DFT results

Mg$_3$NP [Pnma, No. 62] was studied in PBE, where its calculated direct gap E$_g$,dir equals 1.610 eV.
In the lab, Ga3AlN4 (alloy, P63mc) shows a band gap of 3.95 eV (film, 106 nm, 300 K, spectroscopic ellipsometry). The (11$\bar{2}$0) facet of Ga$_3$AlN$_4$ [P3m1, No. 156] (6.4 Å thick layer) was studied in PBE, where its calculated direct gap E$_g$,dir equals 1.915 eV.
The (100) facet of KZnBi [P4/nmm, No. 129] (4.7 Å thick layer) was studied in HSE06+D3(BJ), where its calculated direct gap E$_g$,dir equals 0.512 eV.
Within HSE06@PBE, MgCdZn$_2$O$_4$ [P3m1, No. 156] is found to have a calculated direct gap E$_g$,dir of 2.040 eV.
Within SCAN, the (11-20) surface of Sc3AlN4 [R-3m] (7.8 Å film) is found to have a calculated direct gap E$_g$,dir of 0.528 eV.
Within PBE, the (11$\bar{2}$0) facet of InGaBAs$_3$ [P3m1, No. 156] (3.9 Å thick layer) is found to have a calculated direct gap E$_g$,dir of 1.562 eV.
A 2D slab of Ga$_3$P$_3$H$_2$ [R3m, No. 160] (number of layers: 1) was studied in PBE+D3(BJ), where its calculated direct gap E$_g$,dir equals 1.387 eV.
In the lab, bulk LiGaO2 (Pna21) shows a band gap of 5.6 eV (powder, optical band gap). Within HSE06@PBE, the (11$\bar{2}$0) facet of alpha-LiGaO$_2$ (4.3 Å thick layer) is found to have a calculated direct gap E$_g$,dir of 3.799 eV.
Within HSEsol, a (100) thin film of TiO$_2$ (with a thickness of about 12 Å) is found to have a calculated direct gap E$_g$,dir of 3.498 eV.
In the lab, Sb2S3 (Pnma) shows a smallest direct gap of 1.72 eV (single crystal, direct, optical absorption). Within rVV10, Sb$_2$S$_3$ [C2/m, No. 12] is found to have a calculated direct gap E$_g$,dir of 0.833 eV.
The (11$\bar{2}$0) facet of La$_2$WO$_6$ [R$\bar{3}$, No. 148] (9.6 Å thick layer) was studied in HSE06@PBE, where its calculated direct gap E$_g$,dir equals 4.795 eV.
In the lab, bulk CdS (sphalerite, F-43m) shows a band gap of 2.42 eV (298 K). Within HSE06, the (110) surface of zinc-blende CdS [F-43m] (10.3 Å film) is found to have a calculated direct gap E$_g$,dir of 2.645 eV.